Simulation summary

AlGaZn3O6 (R3m), ε_[0001] = -1.5%, uniaxial by GGA-PBE → directionally averaged hole effective mass (harmonic mean) 1.145 m_0
Cd2MgSe3 (P2_1), ε_[010] = +1%, uniaxial by GGA-PBEsol (remark: doubtful: it relaxed to a cell whose proportions differ from the given one's by over 8%) → directionally averaged hole effective mass (harmonic mean) 0.314 m_0, E_strain 0.362 meV atom⁻¹, longitudinal stress in uniaxial tension (+) or compression (−) 0.421 GPa
KScTi2O6 (Fm-3m) by LDA (VWN) → directionally averaged hole effective mass (harmonic mean) 1.115 m_0
HgCdPBr (Pmm2), ε_[010] = +1%, uniaxial by GGA-PBEsol (remark: without LO-TO splitting) → highest-frequency Γ mode without LO–TO splitting 364 cm-1
SnSi2O6 (C2), +1.5% isotropic strain within the (001) plane by GW (G₀W₀@PBE) → computed E_gap 6.09 eV
Sr2N (strontium subnitride) (R-3m), ε_[0001] = +2.4%, uniaxial by WC (remark: without LO-TO splitting) → highest-frequency Γ mode without LO–TO splitting 372 cm-1
Rh4NbTi (F-43m) by MACE-MPA-0 (machine-learned potential) → heat of formation -0.30 eV/atom
wolframite nickel tungstate, antiferromagnetic order between adjacent (001) planes by B3LYP → magnetic moment per atom 0.00 μB/atom
ordered Sn0.5Si0.5O2 (Cmmm), ε_[100] = +1%, uniaxial by GW (G₀W₀@LDA) → computed E_g^dir 3.740 eV
Al2O3 (alumina) (R-3) by GGA-PBEsol → c33 338.6 GPa, c44 94.99 GPa, ν_VRH 0.228, longitudinal sound speed in the polycrystalline material 9.941 km/s, transverse acoustic velocity v_T in polycrystalline form 5.898 km/s, θ_D from elastic constants 935.0 K [experiment: Al2O3 (R-3c): longitudinal speed of sound 10.88 km/s (295 K, Voigt-Reuss-Hill average of measured elastic constants); Al2O3 (corundum, R-3c): Debye temperature 1040 K (approximate value); Al2O3 (phase not stated): Poisson's ratio 0.25 (reinforcement particles); Al2O3 (α-corundum structure, R-3c): transverse speed of sound 6.37 km/s (polycrystal, bulk density 3.972 g/cm3)]
ordered Pd2Ge0.75Si0.25 (Pmm2) by GGA-PBEsol → heat of formation -0.47 eV/atom
In2O3 (indium oxide) (Pbcn) by GGA-PBEsol → computed E_gap 0.65 eV [experiment: In2O3 (Ia-3): band gap 2.8 eV (indirect)]
ZrAl2SrO6 (I-42m), at 10 GPa by PBE0@PBE → computed E_g^dir 5.439 eV
Nb2RuCu (P4/mmm) by PET-OMat-S (machine-learned potential) → c44 87.59 GPa, ν_VRH 0.365, longitudinal sound speed in the polycrystalline material 5.337 km/s, transverse acoustic velocity v_T in polycrystalline form 2.458 km/s, θ_D from elastic constants 329.3 K
AuRb2SbI6 (P4/mmm) by MACE-MPA-0 (machine-learned potential) → K_0 16 GPa
LuLaF6 (P2/m) by LAK → computed E_g^dir 7.270 eV
ordered Cd0.5Zn0.5S (P3m1), -2.4% isotropic strain within the (0001) plane by GGA-PBE → V/N 22.2 Å³ per atom
ordered Na0.5Li0.5C (Imm2), +1% isotropic strain within the (010) plane by PBE+D4 (remark: doubtful; without LO-TO splitting) → highest-frequency Γ mode without LO–TO splitting 1865 cm-1
ordered CdSe0.5S0.5 (P-4m2) by r²SCAN+rVV10 → K_0 58 GPa
Pb2HfZrO6 (P4mm) by GGA-PBE (remark: doubtful: it includes the strain energy of another functional's geometry) → heat of formation -2.63 eV/atom
MoHfO4 (Pc) by MACE-MPA-0 (machine-learned potential) (remark: without LO-TO splitting) → highest-frequency Γ mode without LO–TO splitting 669 cm-1
ordered W0.5Mo0.5S2 (Pm), +0.5% isotropic strain within the (001) plane by GW (G₀W₀@PBE) → computed E_g^dir 2.057 eV [experiment: unstrained W0.5Mo0.5S2 (alloy, P63/mmc): smallest direct gap 1.92 eV (80 K, reflectance)]
ordered CaZr0.5Ti0.5O3 (P4/mmm) by SevenNet-0 (machine-learned potential) → V/N 13.2 Å³ per atom
orthorhombic barium titanate by PET-OMAD-S (machine-learned potential) → V/N 12.8 Å³ per atom [experiment: volume 12.87 Å³/atom (diffraction)]